Calculated properties

Calculations on EuBi3 [P4/mmm, no. 123] (biaxially strained by +0.75% in the (001) plane) with DFT (r2SCAN) yield a total magnetic moment per atom of 0.00 μ_B/atom.
Calculations on a nanosheet of NdLaCl4 with HSEsol yield a total magnetic moment per atom of 0.67 μ_B/atom.
Calculations on Cs4V2O5 [C2/c, no. 15] with PBE+U yield a total magnetic moment per atom of 0.00 μ_B/atom.
With DFT (PBE), we obtain for L12-ordered Fe3Pt a total magnetic moment per atom of 2.02 μ_B/atom. Experiment gives Fe3Pt (Pm-3m) a saturation moment per atom of 2.15 μB.
Calculations on a nanosheet of TiVO4 (uniaxial strain εyy = +1.5%, y in-plane and ⊥ shortest lattice vector) with PW91 yield a total magnetic moment per atom of 0.17 μ_B/atom.
Calculations on EuGeN2 [P3m1, no. 156] (+2% biaxial strain in (0001), no Poisson relaxation) with DFT (PBEsol) yield a total magnetic moment per atom of 1.67 μ_B/atom.
With DFT (PBE), we obtain for B2 CoFe [Pm-3m, no. 221] (biaxially strained by -2% in the (001) plane) a total magnetic moment per atom of 2.25 μ_B/atom. Experimentally, unstrained CoFe (Pm-3m) has a saturation moment per atom of 2.42 μB (ordered alloy).
Calculations on MnZnTe2 [R-3m, no. 166] (uniaxial strain ε = +0.8% along [0001]) with DFT (PBE) yield a total magnetic moment per atom of 0.95 μ_B/atom.
With DFT (PBE), we obtain for MgLa2MoO6 [R-3] a total magnetic moment per atom of 0.20 μ_B/atom.
With PBE+U, we obtain for V2InSbO6 [P1, no. 1] a total magnetic moment per atom of 0.00 μ_B/atom.
Calculations on Cr4V2O13 [Fmmm] with DFT (r2SCAN) yield a total magnetic moment per atom of 0.42 μ_B/atom.
Calculations on Sr2FeBiO6 [P4/mmm, no. 123] with HSEsol yield a total magnetic moment per atom of 0.48 μ_B/atom.
With revPBE, we obtain for trinickel aluminide [P6_3/mmc, no. 194] a total magnetic moment per atom of 0.13 μ_B/atom. In the lab, Ni3Al (L12, Pm-3m) shows a saturation moment per atom of 0.0575 μB.
Calculations on Cs2SrMn2F8 [R-3m, no. 166] with PBE+U yield a total magnetic moment per atom of 0.77 μ_B/atom.
With PW91, we obtain for CoAu2In3 [P3m1, no. 156] a total magnetic moment per atom of 0.24 μ_B/atom.
Calculations on PtCoSi [Pm, no. 6] (with the lattice vectors of PtPdSi) with DFT (r2SCAN) yield a total magnetic moment per atom of 0.37 μ_B/atom.
Calculations on lithium manganese(III) oxide [P2/c, no. 13] (at 6 GPa) with DFT (PBE) yield a total magnetic moment per atom of 0.00 μ_B/atom.
With DFT (PBE), we obtain for ScFeGe [P-62m, no. 189] (AFM stacking of FM (0001) layers) a total magnetic moment per atom of 0.00 μ_B/atom.
With DFT (PBEsol), we obtain for Co6TiSiGe5 [P6mm, no. 183] (uniaxial strain ε = +0.75% along [0001]) a total magnetic moment per atom of 0.03 μ_B/atom.
With DFT (r2SCAN), we obtain for K2ReBr6 [Fm-3m] (on the lattice of K2ReCl6) a total magnetic moment per atom of 0.33 μ_B/atom.
With LAK, we obtain for Fe2Co3Ni3 [P-4m2, no. 115] a total magnetic moment per atom of 1.63 μ_B/atom.
Calculations on Fe4Ni [R-3m, no. 166] with DFT (r2SCAN) yield a total magnetic moment per atom of 2.43 μ_B/atom. Measurements on Fe0.8Ni0.2 (alloy) find a saturation moment per atom of 2.22 μB.
With r2SCAN+rVV10, we obtain for VSnPtSe6 [P3m1, no. 156] (uniaxial strain ε = +1.5% along [11-20]) a total magnetic moment per atom of 0.14 μ_B/atom.
With TPSS, we obtain for ferroferric oxide [Fd-3m, no. 227] (biaxially strained by -1.6% in the (110) plane) (remark: not the ground state) a total magnetic moment per atom of 0.86 μ_B/atom. Measurements on unstrained Fe3O4 (magnetite, Fd-3m) find a saturation moment per atom of 0.583 μB (saturation moment per formula unit).
Calculations on Bi2FeGaO6 [R3, no. 146] with LDA+U yield a total magnetic moment per atom of 0.50 μ_B/atom.
With DFT (r2SCAN), we obtain for MnFe3 [P4/mmm, no. 123] a total magnetic moment per atom of 1.91 μ_B/atom.
Calculations on MnS [R-3m] with DFT (LDA) yield a total magnetic moment per atom of 0.00 μ_B/atom.
With DFT (PBEsol), we obtain for Ca2CrO4 [I4/mmm] (+3% biaxial strain in the (001) plane) a total magnetic moment per atom of 0.28 μ_B/atom.
Calculations on Cd2FeSiO5 [P4/nmm] with DFT (r2SCAN) yield a total magnetic moment per atom of 0.45 μ_B/atom.
With PBE+U, we obtain for GdCr2Cu4Ge6 [Cmm2, no. 35] a total magnetic moment per atom of 0.52 μ_B/atom.
With PBE+U, we obtain for SrYNiO4 [Pnma] a total magnetic moment per atom of 0.14 μ_B/atom.
With DFT (r2SCAN), we obtain for Li2MnN2O8 [P4bm, no. 100] a total magnetic moment per atom of 0.23 μ_B/atom.